DFT results

* MoSiC2 (P63mc), +2% biaxial strain in the (0001) plane, other dimensions held: PW91 (remark: doubtful: the average over energy may be far from the value at the Fermi level itself, and can even change the other way) density of states within about 0.2 eV of the Fermi level 0.353 states/eV per atom
* cubic BTO (Pm-3m), at a pressure of 4 GPa: DFT (r2SCAN) volume 12.5 Å³/atom [measured: BaTiO3 (Pm-3m) at ambient pressure: volume 12.87 Å³/atom (diffraction)]
* InAlO3 (R3), +1.5% biaxial strain in the (0001) plane: DFT-PBEsol volume 11.1 Å³/atom
* BaCaNb2O6 (P4/mmm), uniaxially strained by +2.25% along [100], zero transverse strain: DFT (r2SCAN) calculated band gap 0.00 eV